GeSSe (space group Pc) by PET-OMAD-S (machine-learned potential) -> formation energy -0.27 eV per atom
S$_2$V (space group P-3m1) by r2SCAN+rVV10 -> density of states within about 0.2 eV of the Fermi level 0.735 states/eV per atom, mean Fermi velocity 3.070 10⁵ m/s
ordered Zn$_{0.5}$Cd$_{0.5}$O (space group Cm), (010)-plane biaxial strain: +2% by DFT-PBE (remark: doubtful) -> energy relative to the unstrained cell 4.931 meV/atom
GaIn$_2$Sb$_3$ (space group Cc) by SevenNet-l3i5+D3(BJ) (machine-learned potential) -> elastic Debye temperature 163.6 K
fct CoPt by DFT-PBE -> density of states within about 0.2 eV of the Fermi level 1.131 states/eV per atom, mean Fermi velocity 3.790 10⁵ m/s, spin polarisation near the Fermi level -64.52 %, largest spin moment on one atom 1.925 μB, energy relative to the CsCl type structure -175.1 meV/atom; vs lab value: ordered moment 1.7 μB (for Co, on a powder)
AlB$_3$N$_4$ (space group Imm2) by GFN1-xTB (tight binding) (remark: doubtful: it relaxed to a cell whose proportions differ from the given one's by over 8%) -> computed band gap 0.64 eV
AgAs$_2$Mn$_2$Pd (space group P-4m2) by SevenNet-l3i5 (machine-learned potential) (remark: not the ground state; without LO-TO splitting) -> highest zone-center phonon 241 cm⁻¹
Cd$_3$Se$_2$Te (space group Cmc2$_1$), (010)-plane biaxial strain: +1% by HSE06@PBE -> computed smallest direct gap 1.037 eV
HgSSe$_4$ (space group Pmn2$_1$) by rev-vdW-DF2 -> density 4.722 g/cm³, mean distance to the nearest neighbour 2.391 Å, lattice constant a 7.709 Å, lattice constant b 7.085 Å, lattice constant c 7.063 Å, mean distance from the Hg site to its 5 nearest neighbours 2.884 Å
Pb3CdSn2S6 (space group Cmmm) by SevenNet-0 (machine-learned potential) -> formation energy -0.49 eV per atom
ordered Ga$_{0.5}$Al$_{0.5}$As (space group P3m1) by PET-MAD-S 1.6+D3(BJ) (machine-learned potential) -> lowest optical phonon at the zone centre (negative if imaginary) 69.20 cm⁻¹
ordered MoS$_{1.5}$Se$_{0.5}$ (space group P3m1) by GFN1-xTB (tight binding) (remark: doubtful: it relaxed to a cell whose proportions differ from the given one's by over 8%) -> volume 18.5 Å³ per atom